First-principles data

Formula & Symmetry & Case & observed & Method & Remark & Result \\
\hline
HfF2I2 & Cmmm & +0.8% uniaxial strain along [100] & - & PBE+D3(BJ) & - & maximum first-shell F–neighbour separation r_max 2.087 angstrom; average transverse strain -0.069 % \\
orthorhombic hafnium molybdenum silicide (HfMoSi) & #62 & - & - & r2SCAN & - & N(E) within ~0.4 eV of E_F 0.399 states/eV per atom \\
trigonal mercury zinc telluride (HgZn3Te4) & #156 & - & - & PBE & doubtful: the gap is so narrow that the bands may be inverted & hole effective mass (harmonic mean over directions) 0.105 m_0 \\
tetragonal Mn2Ni3Au3 intermetallic & #115 & - & - & LDA (VWN) & - & total magnetic moment per atom 1.14 μ_B/atom \\
monoclinic Pd2Ni2GeSi3 & #6 & - & - & PBEsol & - & N(E) within ~0.2 eV of E_F 0.298 states/eV per atom \\
Zn2PBr & - & two-dimensional crystal & - & revPBE+SOC & - & calculated smallest valence-to-conduction band gap at the same k-point 0.385 eV \\
NbWSi4 & F222 & - & - & PBEsol & - & volume 13.9 Å3/atom \\
Se & P3121 & - & volume 27.26 Å³/atom (diffraction) & PBE+D3 & - & volume 25.9 Å3/atom \\
monoclinic CoCuGeSi & #6 & - & - & PBE & - & N(E) within ~0.2 eV of E_F 0.350 states/eV per atom \\
monoclinic scandium aluminum gallium nitride (ScAlGa2N4) & #6 & [001], [100] shear strain component = +1.8% & - & GW (G0W0 from PBE) & - & calculated band gap 3.79 eV \\
wurtzite AlSb & - & - & AlSb (F-43m): highest zone-centre phonon 319 cm⁻¹ (infrared reststrahlen reflectivity) & PBE & without LO-TO splitting & maximum zone-center phonon frequency (no LO-TO splitting) 312 1/cm \\
tetragonal Hg2SSe & #129 & fixed Pb2SSe cell & - & PBEsol & - & mean nearest-neighbour (NN) spacing 2.575 angstrom; average nearest-neighbor distance at the 6-coordinate Hg site 2.982 angstrom \\